DFT results

Within r²SCAN+rVV10, LaSiTe3 (R-3, rhombohedral) is found to have a modulus of elasticity in shear of 11 GPa and a modulus of elasticity in tension of 29 GPa.
Ge2V2O7 (C2/c) was studied in r²SCAN+U, where its modulus of elasticity in shear equals 44 GPa and its modulus of elasticity in tension equals 116 GPa.
Within r²SCAN+rVV10, K4Mg3H10 (I4/mmm, tetragonal) is found to have a modulus of elasticity in shear of 26 GPa and a modulus of elasticity in tension of 60 GPa.
Within r²SCAN+rVV10, AgMg2AlSe4 (I-42m, tetragonal) is found to have a modulus of elasticity in shear of 17 GPa and a modulus of elasticity in tension of 47 GPa.
Within r2SCAN, LuNi2Ge3 (I4/mmm, tetragonal) is found to have a modulus of elasticity in shear of 60 GPa and a modulus of elasticity in tension of 154 GPa.
Within r²SCAN+rVV10, Ho2CTe (R-3m, rhombohedral) is found to have a modulus of elasticity in shear of 65 GPa and a modulus of elasticity in tension of 160 GPa.
Ba3SnN (P63/mmc) was studied in r²SCAN+rVV10, where its modulus of elasticity in shear equals 9 GPa and its modulus of elasticity in tension equals 25 GPa.
Within r2SCAN, LiCdCl3 (P21/m) is found to have a modulus of elasticity in shear of 9 GPa and a modulus of elasticity in tension of 24 GPa.
EuMo2Ge2N (P4/mmm, tetragonal) was studied in r2SCAN, where its modulus of elasticity in shear equals 86.8 GPa and its modulus of elasticity in tension equals 219 GPa.
Within r2SCAN, InGaAsP (R3m) is found to have a modulus of elasticity in shear of 39 GPa and a modulus of elasticity in tension of 99 GPa.
beta-MnO2 was studied in r2SCAN, where its modulus of elasticity in shear equals 119 GPa and its modulus of elasticity in tension equals 309 GPa.
Within r²SCAN+rVV10, As2S5 (Fdd2, orthorhombic) is found to have a modulus of elasticity in shear of 7 GPa and a modulus of elasticity in tension of 17 GPa.
TlYTe4 (P4/nbm, tetragonal) was studied in r²SCAN+rVV10, where its modulus of elasticity in shear equals 20 GPa and its modulus of elasticity in tension equals 52 GPa.
Within r2SCAN, Sr4Zn3Si (Pmm2, orthorhombic) is found to have a modulus of elasticity in shear of 16 GPa and a modulus of elasticity in tension of 40 GPa.
Within r²SCAN+rVV10, SiTeS (P21/c, monoclinic) is found to have a modulus of elasticity in shear of 7 GPa and a modulus of elasticity in tension of 18 GPa.
MoBr2Cl2 (Immm, orthorhombic) was studied in r²SCAN+D4, where its modulus of elasticity in shear equals 8 GPa and its modulus of elasticity in tension equals 21 GPa.
Sc3Co2Al9 (Immm) was studied in r2SCAN, where its modulus of elasticity in shear equals 71 GPa and its modulus of elasticity in tension equals 173 GPa.
Within r²SCAN+U, TlMnF6 (P-1, triclinic) is found to have a modulus of elasticity in shear of 20 GPa and a modulus of elasticity in tension of 47 GPa.
Within r2SCAN, Sc2Pt6B (R-3m, rhombohedral) is found to have a modulus of elasticity in shear of 29 GPa and a modulus of elasticity in tension of 82 GPa.
Within r²SCAN+U, NiTiTeO6 (R3, rhombohedral) is found to have a modulus of elasticity in shear of 96 GPa and a modulus of elasticity in tension of 237 GPa.
Within r2SCAN, cubic Laves phase NbCo2 is found to have a modulus of elasticity in shear of 88 GPa and a modulus of elasticity in tension of 231 GPa. Experiment gives it a Young's modulus of 290 GPa (nanoindentation).
Within r2SCAN, PdIrO4 (P2/m, monoclinic) is found to have a modulus of elasticity in shear of 94 GPa and a modulus of elasticity in tension of 244 GPa.
ScTe2 (Immm, orthorhombic) was studied in r²SCAN+rVV10, where its modulus of elasticity in shear equals 28 GPa and its modulus of elasticity in tension equals 73 GPa.
Li2AgP (P63/mmc) was studied in r2SCAN, where its modulus of elasticity in shear equals 30 GPa and its modulus of elasticity in tension equals 75 GPa.